First-principles data

* KIO3 (space group P1): r²SCAN static ε_r 8; vs measured: static permittivity = 16.85 (298 K, at 2 MHz)
* ScTc3C (space group Pm-3m): GGA-PBEsol atomic volume 14 Å^3/atom
* PbSb2O6-type CaSb₂O₆: r²SCAN electron effective mass for density of states calculations 0.421 m_0, effective electron mass m_n* in the direction of lowest mass 0.377 m_0, heaviest principal electron mass 0.558 m_0, energy separation to the next conduction band at the CBM 3.13 eV, DOS effective mass m_d* for holes 7.533 m_0, smallest principal effective mass of holes 2.583 m_0
* Ba₅Nb₈O₁₈ (space group P4/mmm, #123), pH: 7: a Pourbaix diagram (r2SCAN, with tabulated energies of ions and oxides) aqueous decomposition free energy ΔG_pbx at 1.23 V and pH 7 0.85 eV atom⁻¹, atomic fraction lost to dissolution or gas evolution at pH 7 and 1.23 V (excluding O and H) 38 %, volume of O-bearing solid corrosion products normalized to the volume of material consumed (pH 7, 1.23 V) 0.8
* V₂Ru (space group I4/mmm, #139): phonons alone in r2SCAN, at 300 K electron λ_mfp (300 K, r2SCAN) 8.7 nm
* ScTaS₄ (space group P2/m, #10): r²SCAN high-frequency relative permittivity 9.92, min. optical phonon freq. -119 cm⁻¹, maximum phonon frequency ω_max at Γ (with NAC) 371 cm⁻¹, refractive index for light polarised along the slowest principal axis 3.76, largest principal value of Z*(Sc) 5.96 e
* SrPb2AuO6 (space group Cmmm): r²SCAN minimum principal-axis plasma energy ħω_p,min 1.12 eV, solar-weighted absorptance of a planar surface 74 %, daylight transmittance at a film thickness of 200 nm 8 %
* K₃AuSO₄ (space group P4̄3m, #215): HSE calculated energy gap 4.2 eV